Computed values

| formula | symmetry | case | measured | theory | result |
|---|---|---|---|---|---|
| LaAuS₂ | R3̄m, no. 166 | - | - | r2SCAN meta-GGA | unit-cell parameter a 4.448 Å; lattice parameter c 21.77 Å; density ρ 5.341 g/cm^3; mean distance to the closest neighbouring atom 2.434 Å |
| 2H-ScCuO₂ | - | - | a = 3.216, c = 11.409 Å (11 K, diffraction) | r2SCAN meta-GGA | unit-cell parameter a 3.216 Å; lattice parameter c 11.35 Å; density ρ 4.589 g/cm^3; mean distance to the closest neighbouring atom 1.895 Å |
| Cd₅SSeTe₃ | R3m, no. 160 | uniaxial strain ε = +0.8% along [0001] | - | HSE06 hybrid DFT | unit-cell parameter a 4.474 Å; lattice parameter c 55.49 Å; density ρ 5.468 g/cm^3; mean distance to the closest neighbouring atom 2.702 Å; smallest first-neighbour distance of selenium 2.662 Å; distance from selenium to the furthest atom in its first coordination sphere 2.711 Å |
| RbNaCdF6 | P312 | - | - | r2SCAN meta-GGA | unit-cell parameter a 5.799 Å; density ρ 3.252 g/cm^3; mean distance to the closest neighbouring atom 2.161 Å; distance from fluorine to the furthest atom in its first coordination sphere 2.285 Å |
| Nb₈AsP₇ | Cmm2, no. 35 | 6 GPa | - | r2SCAN meta-GGA | unit-cell parameter a 6.646 Å; unit-cell parameter b 6.668 Å; lattice parameter c 11.33 Å; density ρ 6.846 g/cm^3; mean distance to the closest neighbouring atom 2.518 Å; smallest first-neighbour distance of phosphorus 2.510 Å |
| SnZrSi₂O₇ | C2, no. 5 | - | - | r2SCAN meta-GGA | unit-cell parameter a 7.020 Å; unit-cell parameter b 8.729 Å; lattice parameter c 4.664 Å; density ρ 4.466 g/cm^3; mean distance to the closest neighbouring atom 1.724 Å; angle β between the conventional lattice vectors a and c 100.3 ° |
| Au5AgGa | P4/mmm | - | - | r2SCAN meta-GGA | unit-cell parameter a 4.157 Å; lattice parameter c 7.294 Å; density ρ 15.31 g/cm^3; mean distance to the closest neighbouring atom 2.703 Å |
| BiCuO₄ | Cmmm, no. 65 | -0.5% (001) biaxial strain | - | r2SCAN meta-GGA | unit-cell parameter a 6.482 Å; unit-cell parameter b 6.502 Å; lattice parameter c 3.300 Å; density ρ 8.035 g/cm^3; mean distance to the closest neighbouring atom 1.961 Å; smallest first-neighbour distance of oxygen 1.880 Å |
| Mo₄Ir₃Pt | Fmm2, no. 42 | - | - | r2SCAN meta-GGA | unit-cell parameter a 5.499 Å; unit-cell parameter b 8.879 Å; lattice parameter c 9.705 Å; density ρ 16.20 g/cm^3; mean distance to the closest neighbouring atom 2.718 Å |
| NiCu₂ | P3̄m1, no. 164 | uniaxial strain ε = +0.75% along [112̄0] | - | r2SCAN meta-GGA | unit-cell parameter a 2.492 Å; lattice parameter c 6.134 Å; density ρ 9.305 g/cm^3; mean distance to the closest neighbouring atom 2.488 Å; smallest first-neighbour distance of nickel 2.488 Å; distance from nickel to the furthest atom in its first coordination sphere 2.511 Å |
| BaS₃ (barium trisulfide) | P4̄2₁m, no. 113 | - | a = 6.871, c = 4.168 Å (single crystal, X-ray diffraction), density = 3.94 g/cm³ | HSE06 hybrid DFT | unit-cell parameter a 6.900 Å; lattice parameter c 4.206 Å; density ρ 3.873 g/cm^3; mean distance to the closest neighbouring atom 2.348 Å; smallest first-neighbour distance of sulfur 2.057 Å; distance from sulfur to the furthest atom in its first coordination sphere 2.057 Å |
| TaNb₂Sb₃ | Imm2, no. 44 | 1.5 GPa | - | r2SCAN meta-GGA | unit-cell parameter a 3.713 Å; unit-cell parameter b 3.714 Å; lattice parameter c 36.52 Å; density ρ 9.653 g/cm^3; mean distance to the closest neighbouring atom 2.783 Å; smallest first-neighbour distance of antimony 2.777 Å |
| Sr₂CoIrIn₄ | Amm2, no. 38 | - | - | r2SCAN meta-GGA | unit-cell parameter a 7.819 Å; unit-cell parameter b 4.374 Å; lattice parameter c 11.17 Å; density ρ 7.701 g/cm^3; mean distance to the closest neighbouring atom 2.799 Å |
| In3Ga3SSe5 | Cm | - | - | r2SCAN+D3(BJ) | unit-cell parameter a 16.79 Å; unit-cell parameter b 3.846 Å; lattice parameter c 12.05 Å; density ρ 5.086 g/cm^3; mean distance to the closest neighbouring atom 2.487 Å; angle β between the conventional lattice vectors a and c 124.6 ° |
| Cs₂K₂Cd₄AsP₃ | Cm, no. 8 | 1 GPa | - | HSE06 hybrid DFT | unit-cell parameter a 22.58 Å; unit-cell parameter b 4.429 Å; lattice parameter c 7.670 Å; density ρ 4.426 g/cm^3; mean distance to the closest neighbouring atom 2.917 Å; smallest first-neighbour distance of cadmium 2.508 Å |
| Cr2Co | Fd-3m | - | - | r2SCAN meta-GGA | unit-cell parameter a 6.457 Å; density ρ 8.038 g/cm^3; mean distance to the closest neighbouring atom 2.414 Å; smallest first-neighbour distance of chromium 2.283 Å; distance from chromium to the furthest atom in its first coordination sphere 2.283 Å |